First-principles data

| Formula | Space group | System | Functional | Remark | Result | experimental value |
|---|---|---|---|---|---|---|
| wurtzite ZnSe | P63mc | - | PBEsol | - | formation energy per atom -0.66 eV per atom | ZnSe (F-43m): formation enthalpy -164 kJ/mol (experimental value from handbooks) |
| SiO2 (silica) | Cc | - | r2SCAN | - | atomic volume 15.1 A^3/atom | volume 14.74 Å³/atom (diffraction) |
| In2GaAs3 | I-4m2 | on the lattice of In2GaSb3 | PBEsol | - | mean nearest-neighbor separation 2.747 Å; average distance from the As site to its 4 nearest neighbors 2.767 Å | - |
| SrPb3Te4 | Pm-3m | - | PBEsol | doubtful | formation energy referenced to the Fm-3m phases of SrTe and PbTe 10.99 meV per atom | - |
| ilmenite potassium metaantimonate | - | - | HSE06@PBE | - | calculated bandgap energy 4.51 eV | - |
| AuIn2 | Fm-3m | +3% biaxial strain in the (111) plane, other dimensions held | PBEsol | doubtful | elastic strain energy 18.15 meV per atom | - |
| MgO3Zn2 | I4/mmm | uniaxial strain ε = -0.75% along [001] | MS2 | - | elastic strain energy 0.257 meV per atom; uniaxial stress (tension positive) -1.347 GPa | - |
| CdMgS2 | P3m1 | - | PET-OMAD-S (machine-learned potential) | - | atomic volume 23.6 A^3/atom | - |
| GaBNAs | P-6m2 | +0.5% biaxial strain in the (0001) plane | PBE+D3(BJ) | - | isotropic shear modulus μ (Hill approximation) 43.26 GPa; Young's modulus (Voigt–Reuss–Hill average) 107.6 GPa; C11 372.6 GPa; C12 126.3 GPa; C13 1.25 GPa; C33 27.97 GPa | - |
| hcp rhenium | - | +2.4% biaxial (0001) strain at constant perpendicular cell length | r2SCAN | without LO-TO splitting | maximum zone-center phonon frequency (no LO-TO splitting) 100 cm⁻¹ | - |
| AlB2-type scandium diboride | - | +1.6% (10-10) biaxial strain | r2SCAN | - | average DOS within approximately ±0.2 eV of the Fermi level 0.290 states/eV per atom; average band velocity magnitude at E_F 6.212 10⁵ m/s; unscreened plasma energy averaged over polarisation directions 5.497 eV; product of resistivity and electron mean free path, averaged over directions 10.71 10⁻¹⁶ Ω m²; elastic strain energy 7.894 meV per atom; ⟨σ_∥⟩ (tension positive) 7.619 GPa | - |
| Ga3PSb2 | Imm2 | - | SCAN | - | calculated bandgap energy 0.27 eV | - |